At the r2SCAN+D3 level, Ba1 Eu2 O5 Zn1 [Pnma, No. 62] shows a computed energy band gap of 0.2 eV.
When Ba0.6Sr0.4TiO3 (alloy, Pm-3m) is measured, the optical gap is 3.1 eV (ceramic, UV-vis absorption). At the LC-ωPBE level, Ba3 O15 Sr2 Ti5 [C2/m, No. 12] (r2SCAN-optimized structure) shows a computed energy band gap of 8.5 eV.
At the PBEsol with ACBN0's U's level, ScSI [Pmmn] (on the r2SCAN+rVV10 structure) shows a computed energy band gap of 2.0 eV.
Experiment gives SnS2 (P-3m1) a band gap of 2.2 eV (n-type). According to LDA, 2H-SnS2 [P-3m1] has a computed energy band gap of 1.0 eV.
Experimentally, Ag2WO4 (Fd-3m) has a band gap of 3.21 eV (powder, diffuse reflectance). At the HSE06 level, γ-Ag2WO4 shows a computed energy band gap of 3.4 eV.
According to B3LYP, inverse spinel CoFe2O4 [Imma, No. 74] has a computed energy band gap of 2.1 eV.
In the lab, Cd1 Sb1 (Pbca) shows a band gap of 0.5 eV. According to HSE06, Cd1 Sb1 [Pbca, No. 61] (after r2SCAN+rVV10 structural relaxation) has a computed energy band gap of 0.5 eV.
At the PBE0 level, goslarite (ZnSO4·7H2O) shows a computed energy band gap of 7.5 eV.
In the lab, Bi12SiO20 (I23) shows a band gap of 3.4 eV (80 K, photocurrent excitation). According to HSE06+D3, sillenite-type Bi12SiO20 has a computed energy band gap of 3.6 eV.
Experimentally, RbBiGeS4 (monoclinic) has a band gap of 2.23 eV. At the r2SCAN0 level, RbBiGeS4 [P21/c] (on the r2SCAN+rVV10 structure) shows a computed energy band gap of 3.4 eV.
At the QSGW level, Cd2SnO4 [Pbam] (on the r2SCAN structure) shows a computed energy band gap of 3.4 eV.
In the lab, Cd1 Eu1 Ge1 S4 (Ama2) shows a band gap of 2.5 eV (orthorhombic). At the HISS level, Cd1 Eu1 Ge1 S4 [Ama2, No. 40] (r2SCAN-optimized structure) shows a computed energy band gap of 2.8 eV.